rhombohedral Y3ScO6 (R-3)
functional: HSE06
calculated least direct gap: 6.22 eV

orthorhombic RbK3Pt2Te4 (Pmm2)
functional: r2SCAN+rVV10
formation energy: -0.93 eV per atom

orthorhombic Hf2Ni (Fddd)
functional: PBE
net magnetic moment: 0.00 μB per atom

tetragonal PdPtZn2Sb2 (P-4m2)
functional: r2SCAN
bulk modulus: 96 GPa

rhombohedral Hg2MnTeO6 (R-3)
functional: HSE06
calculated least direct gap: 0.94 eV
density: 9.07 g/cm³
energy above competing phases: 52 meV/atom

orthorhombic RbNaFe2O4 (C2221)
functional: PBE
density: 3.69 g/cm³
energy above competing phases: 39 meV/atom
cohesive energy: 4.50 eV/atom

hexagonal RbNbS3 (P63mc)
functional: HSEsol
volume: 25.9 Å³ per atom

tetragonal LaOI (lanthanum oxide iodide) (P4/nmm)
functional: r2SCAN+rVV10
calculated least direct gap: 3.73 eV
experiment: optical gap = 4.82 eV (powder, diffuse reflectance edge)

hexagonal SrFeO(BO3) (P-6)
functional: r2SCAN
net magnetic moment: 0.00 μB per atom

monoclinic KSc2F7 (C2), spin-restricted
functional: r2SCAN+U
volume: 17.4 Å³ per atom

NaBa2GdS4 (Fmm2)
functional: r2SCAN
volume: 29.2 Å³ per atom

tetragonal SrMn2SiAs (P4/mmm)
functional: r2SCAN
calculated band gap: 0.00 eV

hexagonal HoNiIn (P-62m)
functional: r2SCAN
volume: 19.6 Å³ per atom

cubic Cs2MnF6 (caesium hexafluoromanganate(IV)) (Fm-3m)
functional: r2SCAN+rVV10
volume: 19.0 Å³ per atom

monoclinic Ca3MgSi2O8 (tricalcium magnesium disilicate) (P21/c)
functional: an optimally tuned hybrid
calculated band gap: 8.44 eV

post-perovskite NaCoF3
functional: r2SCAN
density: 4.08 g/cm³
energy above competing phases: 13 meV/atom
cohesive energy: 4.23 eV/atom

trigonal K2Nb2V2Si2O15 (P-3m1)
functional: a learned potential, on a structure that the potential relaxed and DFT didn't
volume by a learned potential, on a structure that it relaxed and DFT didn't: 15.67 Å³ per atom
formation energy by a learned potential, on a structure that it relaxed and DFT didn't: -2.669 eV per atom
energy above rivals by a learned potential, on a structure that it relaxed and DFT didn't: 102 meV per atom

Cu(AsF6)F (Imma), u: 1.0, j: 0.1, double counting: following, kelvin: 600
functional: PBEsol+DMFT at 600 K with U = 1 eV, J = 0.1 eV and no U on the anions, paramagnetic
mass enhancement by DMFT: 1.2
electronic heat capacity coefficient γ by DMFT, per formula unit: 5.1 mJ/(mol K²)
paramagnet's largest lasting local moment along one axis by DMFT: 0.3 μB
largest instantaneous local moment along one axis by DMFT: 0.75 μB

triclinic NaAgAs2S4 (P1)
functional: r2SCAN
cohesive energy: 3.11 eV/atom

Mg4MnN4F (I-4)
functional: r2SCAN+rVV10
largest atomic moment: 1.62 μB
magnetisation: 0.19 T
lead of parallel spins over the best other order: 7.2 meV per magnetic atom

orthorhombic PdAl2S4 (Fddd)
functional: r2SCAN
net magnetic moment: 0.00 μB per atom

orthorhombic MnO2 (manganese(IV) oxide) (Pbcn)
functional: r2SCAN
largest atomic moment: 2.37 μB
magnetisation: 0.00 T
lead of parallel spins over the best other order: -46.7 meV per magnetic atom
experiment: MnO2 (P42/mnm): ordered moment = 2.34 μB (for Mn)

orthorhombic SmLuO3 (Pnma)
functional: PBE
volume: 14.2 Å³ per atom

trigonal rubidium hexafluorogermanate
functional: HSE06
net magnetic moment: 0.00 μB per atom